DFT results

* SnGe4S5 [R3m]: DFT-PBEsol volume 20.1 Å³ per atom
* ScIn2GaN4 [P3m1]: DFT-r2SCAN volume 14.3 Å³ per atom
* metallic silver (Ag) [Fm-3m], at a pressure of 3 GPa: SCC-DFTB (tight binding) volume 18.7 Å³ per atom [expt.: Ag (Fm-3m) at ambient pressure: volume = 17.05 Å³/atom (293 K, diffraction)]
* ZnMgBa4As4 [I222], -2.25% equibiaxial strain in (001): DFT-PBE volume 31.1 Å³ per atom
* hexagonal gadolinium sesquioxide [P-3m1], -1% equibiaxial strain in (0001): DFT-PBEsol volume 13.8 Å³ per atom [expt.: unstrained Gd2O3 (Ia-3): volume = 15.70 Å³/atom (diffraction)]
* hexagonal ReB2 [P63/mmc], -1% uniaxial strain along [1-100]: DFT-r2SCAN volume 9.0 Å³ per atom [expt.: unstrained ReB2 (P63/mmc): volume = 9.08 Å³/atom (diffraction)]
* Cu3AgNi2 [Pm], +1.2% equibiaxial strain in (001): EAM (force field) volume 12.9 Å³ per atom
* Al2AsSb [P-4m2], -1% equibiaxial strain in (001): DFT-r2SCAN volume 25.8 Å³ per atom